DFT results

compound	symmetry	case	experiment	theory	result
ordered In0.125Ga0.875Se0.75S0.25	No. 156	-	-	r²SCAN+D3(BJ)	unit-cell edge length a 3.742 Å; unit-cell parameter c 32.12 Å; mass density 4.864 g/cm³; average nearest-neighbor distance 2.445 Å; smallest first-neighbour distance of gallium 2.376 Å; maximum distance from Ga to its first-shell neighbors 2.606 Å
wurtzite ZnO	P63mc	+0.5% uniaxial strain along [1-100]	unstrained ZnO (hexagonal, P63mc): a = 3.249, c = 5.205 Å; unstrained ZnO (zincite, P63mc): density 5.68 g/cm³ (from specific gravity)	DFT (r2SCAN)	unit-cell edge length a 3.245 Å; unit-cell parameter c 5.204 Å; mass density 5.714 g/cm³; average nearest-neighbor distance 1.971 Å; smallest first-neighbour distance of zinc 1.971 Å; maximum distance from Zn to its first-shell neighbors 1.979 Å
ordered Mg0.5Zn0.5S0.75Te0.25	No. 156	-	-	hybrid DFT (HSE06)	unit-cell edge length a 4.042 Å; unit-cell parameter c 13.35 Å; mass density 3.546 g/cm³; average nearest-neighbor distance 2.443 Å; smallest first-neighbour distance of sulfur 2.343 Å; maximum distance from S to its first-shell neighbors 2.456 Å
Ti2FeIr2PdAl2	P-4m2	+2% biaxial strain in the (001) plane	-	DFT (r2SCAN)	unit-cell edge length a 4.299 Å; unit-cell parameter c 6.075 Å; mass density 10.30 g/cm³; average nearest-neighbor distance 2.610 Å; smallest first-neighbour distance of titanium 2.589 Å; maximum distance from Ti to its first-shell neighbors 3.137 Å
Ti2AlN	No. 194	-	a = 2.989, c = 13.615 Å (powder, XRD), density 4.31 g/cm³ (hexagonal H phase, 298 K, calculated from lattice parameters)	DFT (r2SCAN)	unit-cell edge length a 2.977 Å; unit-cell parameter c 13.62 Å; mass density 4.344 g/cm³; average nearest-neighbor distance 2.263 Å
HfTi5Mo2Ga4	C2/m	+2.4% biaxial strain in the (001) plane	-	DFT (r2SCAN)	unit-cell edge length a 8.875 Å; b lattice parameter 6.990 Å; unit-cell parameter c 6.778 Å; mass density 7.423 g/cm³; average nearest-neighbor distance 2.719 Å; smallest first-neighbour distance of hafnium 2.733 Å
Cu2O	Pn-3m	-	a = 4.26 Å (cubic), density 6 g/cm³ (cubic)	hybrid DFT (HSE06)	unit-cell edge length a 4.281 Å; mass density 6.055 g/cm³; average nearest-neighbor distance 1.854 Å
K2Ag2ZrS4	C222	-	-	DFT (r2SCAN)	unit-cell edge length a 6.028 Å; b lattice parameter 13.23 Å; unit-cell parameter c 6.008 Å; mass density 3.557 g/cm³; average nearest-neighbor distance 2.685 Å; mean nearest-neighbour (NN) distance of potassium for a coordination number of 18 3.834 Å
Sc2AgGa3	Pmm2	at 16 GPa	-	DFT (r2SCAN)	unit-cell edge length a 3.017 Å; b lattice parameter 4.261 Å; unit-cell parameter c 7.347 Å; mass density 7.154 g/cm³; average nearest-neighbor distance 2.566 Å; relative volume variation -12.51 %
Hf2Mn3Fe	No. 166	uniaxially strained by +1% along [0001]	-	DFT-PBEsol	unit-cell edge length a 4.807 Å; unit-cell parameter c 12.22 Å; mass density 11.76 g/cm³; average nearest-neighbor distance 2.554 Å; smallest first-neighbour distance of manganese 2.404 Å; maximum distance from Mn to its first-shell neighbors 2.465 Å
BeAg2TiS4	No. 121	-	-	DFT (r2SCAN)	unit-cell edge length a 5.267 Å; unit-cell parameter c 11.66 Å; mass density 4.115 g/cm³; average nearest-neighbor distance 2.258 Å
PdZnF6	No. 148	-	a = 4.95 Å (powder), density 4.9 g/cm³ (LiSbF6 type, X-ray)	DFT (r2SCAN)	unit-cell edge length a 4.954 Å; unit-cell parameter c 13.65 Å; mass density 4.909 g/cm³; average nearest-neighbor distance 1.932 Å
InGa3P4	P3m1	-	-	DFT (r2SCAN)	unit-cell edge length a 3.920 Å; unit-cell parameter c 12.98 Å; mass density 4.307 g/cm³; average nearest-neighbor distance 2.384 Å; smallest first-neighbour distance of gallium 2.355 Å; maximum distance from Ga to its first-shell neighbors 2.392 Å
WRu2Zn	No. 225	under an applied pressure of 5 GPa	-	DFT (r2SCAN)	unit-cell edge length a 6.043 Å; mass density 13.59 g/cm³; average nearest-neighbor distance 2.617 Å; smallest first-neighbour distance of tungsten 2.617 Å; maximum distance from W to its first-shell neighbors 2.617 Å; relative volume variation -1.702 %
In4NP3	No. 160	biaxial ε∥ = +3%, (0001) plane	-	DFT (r2SCAN)	unit-cell edge length a 4.143 Å; unit-cell parameter c 38.87 Å; mass density 4.883 g/cm³; average nearest-neighbor distance 2.438 Å; smallest first-neighbour distance of phosphorus 2.542 Å; maximum distance from P to its first-shell neighbors 2.556 Å
CsIrS2	No. 166	-	-	DFT (r2SCAN)	unit-cell edge length a 3.762 Å; unit-cell parameter c 21.93 Å; mass density 7.212 g/cm³; average nearest-neighbor distance 2.662 Å
Al6As5Sb	No. 21	under an applied pressure of 3 GPa	-	DFT (r2SCAN)	unit-cell edge length a 5.691 Å; b lattice parameter 17.04 Å; unit-cell parameter c 5.690 Å; mass density 3.962 g/cm³; average nearest-neighbor distance 2.447 Å; smallest first-neighbour distance of arsenic 2.432 Å
MnAl5	No. 38	-	-	DFT (r2SCAN)	unit-cell edge length a 4.473 Å; b lattice parameter 8.084 Å; unit-cell parameter c 4.661 Å; mass density 3.740 g/cm³; average nearest-neighbor distance 2.619 Å; mean nearest-neighbour (NN) distance of manganese for a coordination number of 12 2.686 Å
ScZr2Al	No. 139	-	-	DFT (r2SCAN)	unit-cell edge length a 4.320 Å; unit-cell parameter c 9.049 Å; mass density 5.003 g/cm³; average nearest-neighbor distance 3.055 Å
MgCdPt2In2	P-4m2	-2% biaxial strain in the (001) plane	-	DFT (r2SCAN)	unit-cell edge length a 4.413 Å; unit-cell parameter c 6.490 Å; mass density 9.938 g/cm³; average nearest-neighbor distance 2.731 Å; smallest first-neighbour distance of cadmium 2.763 Å; maximum distance from Cd to its first-shell neighbors 2.763 Å
ordered Mg0.25Zn0.75Se0.75Te0.25	No. 38	biaxial ε∥ = -1.5%, (001) plane	-	DFT (r2SCAN)	unit-cell edge length a 4.074 Å; b lattice parameter 8.159 Å; unit-cell parameter c 11.91 Å; mass density 4.904 g/cm³; average nearest-neighbor distance 2.479 Å; smallest first-neighbour distance of magnesium 2.559 Å
ordered In0.5Ga0.5YN2	No. 160	-	-	DFT (r2SCAN)	unit-cell edge length a 3.550 Å; unit-cell parameter c 34.87 Å; mass density 5.478 g/cm³; average nearest-neighbor distance 2.118 Å; smallest first-neighbour distance of gallium 1.925 Å; maximum distance from Ga to its first-shell neighbors 2.126 Å
PbBiO2F	No. 11	uniaxially strained by +1.5% along [001]	-	DFT (r2SCAN)	unit-cell edge length a 6.516 Å; b lattice parameter 3.842 Å; unit-cell parameter c 7.924 Å; mass density 8.499 g/cm³; average nearest-neighbor distance 2.353 Å; smallest first-neighbour distance of oxygen 2.260 Å
Mg2ZnC3N6	No. 12	under an applied pressure of 8 GPa	-	DFT (r2SCAN)	unit-cell edge length a 5.445 Å; b lattice parameter 9.492 Å; unit-cell parameter c 4.802 Å; mass density 3.256 g/cm³; average nearest-neighbor distance 1.443 Å; smallest first-neighbour distance of nitrogen 1.217 Å